## Ca3 Ge2 Pd3 (No. 62)
r2SCAN meta-GGA results
bulk elastic modulus: 67 GPa

## Ba1 Rh2 Si2 (No. 139)
r2SCAN meta-GGA results
bulk elastic modulus: 77 GPa

## MgMnInO4 (P4122)
r2SCAN+U results
bulk elastic modulus: 156 GPa

## W3Cr (Fm-3m)
r2SCAN meta-GGA results
bulk elastic modulus: 295 GPa

## P2 Sc3 Se1 (No. 194)
r2SCAN meta-GGA results
bulk elastic modulus: 98 GPa

## Sb3 Te1 Y4 (No. 47)
r2SCAN+rVV10 results
bulk elastic modulus: 67 GPa

## Ag3AuS2 (R32)
r2SCAN meta-GGA results
bulk elastic modulus: 47 GPa

## Ti4C3 (C2/m)
r2SCAN meta-GGA results
bulk elastic modulus: 202 GPa

## Ca2Pt3InGe4 (P-4m2)
r2SCAN meta-GGA results
bulk elastic modulus: 103 GPa

## Bi2 Rb1 (No. 227)
r2SCAN+rVV10 results
bulk elastic modulus: 34 GPa

## F1 La1 P1 Rh1 (No. 129)
r2SCAN meta-GGA results
bulk elastic modulus: 132 GPa

## Bi3 Ca2 La3 (No. 193)
r2SCAN+rVV10 results
bulk elastic modulus: 47 GPa

## Zn4B6O13 (I-43m)
r2SCAN meta-GGA results
bulk elastic modulus: 201 GPa
lab value: bulk modulus = 196 GPa (from ultrasonic elastic constants)

## O15 Pd4 Sr7 (No. 7)
r2SCAN meta-GGA results
bulk elastic modulus: 108 GPa

## Au3 Ca2 Ge1 (No. 25)
r2SCAN meta-GGA results
bulk elastic modulus: 67 GPa

## HfZr2Pd4As4 (Pm)
r2SCAN meta-GGA results
bulk elastic modulus: 135 GPa